Simulation summary

With PBE, we obtain for a sheet of VSe₂ (biaxial in-plane strain ε = +1%) (remark: not the ground state; doubtful) a magnetic moment per atom of 0.24 μB/atom.
Calculations on VFe3N in Pm-3m with rSCAN (remark: doubtful) yield a magnetic moment per atom of 0.84 μB/atom.
Calculations on orthorhombic HfZr₂VN₄ in Pmm2, #25 with LDA yield a magnetic moment per atom of 0.00 μB/atom.
As measured, unstrained NiFe (alloy, Fm-3m) has a saturation moment per atom of 1.64 μB (magnetic induction). With PBE, we obtain for monoclinic NiFe in P2/m, #10 (shear strain of +0.75% between the [100] and [010] directions) a magnetic moment per atom of 1.63 μB/atom.
With PBE+U, we obtain for orthorhombic SrGdAgGe₃ in Fddd, #70 a magnetic moment per atom of 0.00 μB/atom.
With PBE+U, we obtain for tetragonal YMn₂O₄ in I4₁/a, #88 (remark: not the ground state) a magnetic moment per atom of 1.00 μB/atom.
Calculations on tetragonal LuPrSn₆ in P4/mmm, #123 with PBE yield a magnetic moment per atom of 0.30 μB/atom.
Calculations on MoCo2 in Fd-3m (+0.75% uniaxial strain along [001]) with BLYP yield a magnetic moment per atom of 0.42 μB/atom.
Calculations on cubic Ni₃O₄ in Fd3̄m, #227 (pressure: 8 GPa) with PBEsol yield a magnetic moment per atom of 0.01 μB/atom.
With PBE+U, we obtain for FeCo3Si2O8 in Imma a magnetic moment per atom of 0.07 μB/atom.
With PBE, we obtain for Re13FeB6 in P3m1 a magnetic moment per atom of 0.05 μB/atom.
With PBEsol, we obtain for monoclinic Fe₂CoNiB₄ in Pm, #6 a magnetic moment per atom of 0.12 μB/atom.
With PW91, we obtain for tetragonal Sr₂ZrOsO₆ in P4/mmm, #123 a magnetic moment per atom of 0.01 μB/atom.
With PBE, we obtain for monoclinic ScAu₂FeO₄ in C2/m, #12 a magnetic moment per atom of 0.00 μB/atom.
Calculations on monoclinic MnCoTe₂S₂ in Pm, #6 with AM05 yield a magnetic moment per atom of 0.28 μB/atom.
Calculations on rhombohedral Ni₃CoN in R3m, #160 with revTPSS yield a magnetic moment per atom of 0.20 μB/atom.
In the lab, Fe3Si (Fm-3m) shows a saturation moment per atom of 1.2 μB (saturation magnetization). Calculations on Fe3Si in Pm-3m with PBE yield a magnetic moment per atom of 1.56 μB/atom.
With PBEsol, we obtain for rhombohedral MgNiO₂ in R3̄m, #166 (+1.2% (0001) biaxial strain) a magnetic moment per atom of 0.00 μB/atom.
Calculations on tetragonal Sr₂RuNbO₆ in I4/m, #87 (-1.5% (001) biaxial strain) with PBE yield a magnetic moment per atom of 0.10 μB/atom.
Calculations on orthorhombic La₃Ni₂Ga₂ in Pbcm, #57 with PBE yield a magnetic moment per atom of 0.00 μB/atom.
Calculations on Sr3RuCrO7 in Amm2 with PBE+U yield a magnetic moment per atom of 0.02 μB/atom.
Measurements on FeCo (Pm-3m) find a saturation moment per atom of 2.5 μB (0 K). Calculations on FeCo in Pm-3m with PBEsol yield a magnetic moment per atom of 2.21 μB/atom.
With LDA, we obtain for GdGaO3 in R3c a magnetic moment per atom of 1.40 μB/atom.
With PBE, we obtain for A15 Cr₃Ge (keeping the Cr₃Si lattice) a magnetic moment per atom of 0.00 μB/atom.
With PBEsol, we obtain for Co2CdZnO4 in Cm (remark: not the ground state) a magnetic moment per atom of 0.76 μB/atom.
Calculations on CrPI in P-6m2 with LDA yield a magnetic moment per atom of 0.80 μB/atom.
Calculations on Cs2VPbI6 in Fm-3m with HSE06 yield a magnetic moment per atom of 0.30 μB/atom.
With PBEsol, we obtain for tetragonal Sr₂SbVO₆ in P4/mmm, #123 a magnetic moment per atom of 0.15 μB/atom.
With LDA+U, we obtain for orthorhombic Cr₂OSBr₂ in Pmm2, #25 a magnetic moment per atom of 1.00 μB/atom.
Measurements on PtNi3 (Pm-3m) find a saturation moment per atom of 0.38 μB (Cu3Au type (L1_2), ordered, annealed, ordered; extrapolated to 0 K). Calculations on Cu3Au-type PtNi₃ with LDA yield a magnetic moment per atom of 0.56 μB/atom.
In the lab, FeCr2S4 (Fd-3m) shows a saturation moment per atom of 0.214 μB (spinel). With PBE, we obtain for thiospinel FeCr₂S₄ a magnetic moment per atom of 0.29 μB/atom.
Calculations on trigonal Na₁₄MnNiO₉ in P3, #143 with r2SCAN yield a magnetic moment per atom of 0.28 μB/atom.